high-BaSi2O5: calculated and measured properties

Volume. Calculations give 15.26 Å³/atom with DFT-r2SCAN and 15.1 Å³/atom with r2SCAN0. In the lab it is 15.19 Å³/atom (diffraction).